compound & symmetry & theory & remark & bulk modulus B [GPa] & observed \\
\hline
Nb$_3$TiC$_2$Sn$_2$ & P3m1, #156 & PET-OMAD-S (machine-learned potential) & - & 149 & - \\
Ta-Co-Al compound Ta$_2$CoAl$_3$ & P6$_3$/mmc, #194 & MACE-MPA-0 (machine-learned potential) & - & 187 & - \\
Ge6Si3C & I-4m2 & PET-OMat-S (machine-learned potential) & - & 77 & - \\
niobium vanadium carbide Nb$_2$V$_2$C$_3$ & C2/m, #12 & HSE06 hybrid DFT & - & 251 & - \\
trigonal Se & - & rev-vdW-DF2 & doubtful: it relaxed to a cell whose proportions differ from the given one's by over 8% & 27 & bulk modulus = 9.1 GPa (hexagonal, 298 K) \\
potassium strontium arsenide KSrAs & P4/nmm, #129 & PET-OMAD-S+D3(BJ) (machine-learned potential) & - & 20 & - \\
Eu-Ni-Ga compound EuNiGa$_6$ & P4/mmm, #123 & DFT (PBEsol) & - & 83 & - \\
CdS & R3m & DFT (PBEsol) & - & 61 & CdS (P63mc): bulk modulus = 62 GPa \\